Calculations on delta-WN with HSE yield a density of electronic states g(E) within roughly 0.4 eV on either side of the Fermi level of 0.433 states/eV per atom. Calculations on LiSrIrH6 (F-43m) with HSE yield a calculated energy band gap of 4.8 eV. With HSE, we obtain for Na2PbGeSe4 (Cm) (+0.75% biaxial strain in the (010) plane) a calculated minimum direct band gap of 2.327 eV. With r²SCAN+rVV10, we obtain for YSn (Cmcm) a density of electronic states g(E) within roughly 0.2 eV on either side of the Fermi level of 0.503 states/eV per atom and a mean Fermi speed of 4.968 10⁵ m/s. With DFT-LDA, we obtain for Cu2AgZn (P4/mmm) a calculated energy band gap of 0.0 eV. Calculations on Ca2IrRhN2 (Pmmm) with r²SCAN yield a volume per atom of 16 A^3/atom. Calculations on VWRhPd (Pmmm) with r²SCAN (remark: without LO-TO splitting) yield a highest-frequency Γ mode without LO–TO splitting of 248 cm^-1. Calculations on CaMg3La2 (P4/mmm) (on the lattice of SrMg3La2) with HSE yield a calculated energy band gap of 0.0 eV. Calculations on NaLiZrSe3 (C2/m) (+1.6% biaxial strain in the (001) plane, other dimensions held) with GGA-PBEsol yield a softest optical mode frequency at q = 0 (negative if unstable) of 55.28 cm^-1. With r²SCAN, we obtain for inverse Heusler Fe2CoGe a softest optical mode frequency at q = 0 (negative if unstable) of 217.9 cm^-1. With r²SCAN, we obtain for Mo4Pt (R-3m) a volume per atom of 16 A^3/atom. With r²SCAN+SOC, we obtain for NiAs-type PtSn (P63/mmc) a volume per atom of 20 A^3/atom. In the lab, it shows a volume of 19.81 Å³/atom (diffraction). Calculations on LiYRhAs (F-43m) with GGA-PBEsol yield a bulk modulus B0 of 111 GPa. With r²SCAN, we obtain for Al2In2PAsSb2 (Cm) (-0.5% uniaxial strain along [100]) a softest optical mode frequency at q = 0 (negative if unstable) of 38.98 cm^-1. With r²SCAN, we obtain for Y3Ag (P4/mmm) a density of electronic states g(E) within roughly 0.4 eV on either side of the Fermi level of 1.350 states/eV per atom and a highest Γ-point phonon frequency of the simulation cell of 150.6 cm^-1. With PET-OMat-S (machine-learned potential), we obtain for LaHfCu2 (P4/mmm) an elastic modulus C44 of 24.32 GPa, an isotropic Poisson ratio (VRH) of 0.348, a longitudinal acoustic velocity (polycrystalline average) of 3.499 km s⁻¹, a transverse sound velocity vt of the polycrystalline aggregate of 1.689 km s⁻¹ and a Debye characteristic temperature from elastic data of 207.6 K.